DFT-PBEsol run on MnHg2Ga2 (Fmmm), -1.2% biaxial strain in the (001) plane (remark: not the ground state) finished: volume = 19 Å³/atom
DFT-PBEsol run on 3C-SiC (F-43m), +0.5% biaxial strain in the (001) plane finished: mean electron effective mass = 0.29 m_e; vs experimental value: unstrained SiC (zincblende, F-43m): electron mass = 0.31 m_e
DFT-r2SCAN run on Ru5Ir (R32, No. 155), -3% uniaxial strain along [11-20] finished: calculated band gap = 0.0 eV
PET-OMAD-S (machine-learned potential) run on ordered AlAs0.5Sb0.5 (R3m, No. 160) finished: elastic constant C44 = 28.31 GPa
DFT-r2SCAN run on PtRh3CuAl3 (P4mm, No. 99) finished: density of states within about 0.2 eV of the Fermi level = 0.224 states/eV per atom
DFT-PBE run on ZnSn3O4, two-dimensional crystal, on the lattice of CdSn3O4 finished: mean distance to the nearest neighbour = 2.120 Å, height between the outermost atoms = 2.322 Å, mean distance from the Zn site to its 4 nearest neighbours = 2.058 Å
BLYP run on MgInAlO4 (Imma, No. 74), -2% uniaxial strain along [001] finished: calculated band gap = 2.4 eV
optB88-vdW run on ordered Mg0.5Hg0.5I2 (P-4m2, No. 115), -0.75% biaxial strain in the (001) plane (remark: without LO-TO splitting) finished: highest zone-center phonon frequency = 316 cm-1
DFT-PBEsol run on CsPbI3 (cesium lead triiodide) (Pm-3m, No. 221) finished: volume = 49 Å³/atom; vs experimental value: CsPbI3 (Pnma): volume = 44.51 Å³/atom (295 K, diffraction)
DFT-PBEsol run on HfSnS2Se2 (Cm, No. 8) finished: volume = 24 Å³/atom
DFT-PBE run on ZrSi3C2Ge2 (R3m, No. 160) (remark: doubtful) finished: density of states within about 0.2 eV of the Fermi level = 0.388 states/eV per atom
DFT-PBEsol run on ordered CaSe0.25Te0.75 (P-4m2, No. 115) (remark: without LO-TO splitting) finished: highest zone-center phonon frequency = 232 cm-1
DFT-PBEsol run on Ta2O5 (tantala) (Pmmn, No. 59), +1.2% biaxial strain in the (001) plane finished: volume = 14 Å³/atom; vs experimental value: unstrained Ta2O5 (Pmmm): volume = 12.73 Å³/atom (diffraction)
DFT-PBE run on ScGe2InTe5 (P3m1, No. 156) finished: calculated band gap = 0.0 eV
DFT-PBEsol run on cubic cesium tin bromide (Pm-3m, No. 221) finished: bulk modulus = 23 GPa
PET-OMAD-S+D3(BJ) (machine-learned potential) run on SnS2 (Ibam) finished: volume = 26 Å³/atom
DFT-r2SCAN run on WReTe4 (P-6m2, No. 187), at 6 GPa finished: density of states within about 0.2 eV of the Fermi level = 0.533 states/eV per atom
LDA (VWN) run on AlN (aluminum nitride) (Fm-3m, No. 225) finished: calculated smallest direct gap = 5.745 eV; vs experimental value: AlN (F-43m): smallest direct gap = 5.93 eV (film, spectroscopic ellipsometry)
PET-OMat-S+D3(BJ) (machine-learned potential) run on K3RbCr2O8 (P-3m1, No. 164) finished: lowest optical phonon at the zone centre (negative if imaginary) = -58.96 cm⁻¹
PBE+U run on Na2V4O9 (C2/m) finished: volume = 12 Å³/atom
vdW-DF run on rock-salt lithium chloride finished: volume = 18 Å³/atom; vs experimental value: volume = 17.00 Å³/atom (diffraction)
AM05 run on Al4P3As (P-4m2) finished: calculated band gap = 1.4 eV
MACE-MPA-0 (machine-learned potential) run on BaTi2HfO6 (R32, No. 155) (remark: without LO-TO splitting) finished: highest zone-center phonon frequency = 598 cm-1
DFT-PBEsol run on B2 IrAl (Pm-3m) finished: mean Fermi velocity = 3.875 10⁵ m/s, shear modulus (Hill average) = 100.0 GPa, Young's modulus (Hill average) = 264.8 GPa, elastic constant C11 = 330.8 GPa, elastic constant C12 = 210.1 GPa, elastic constant C44 = 140.3 GPa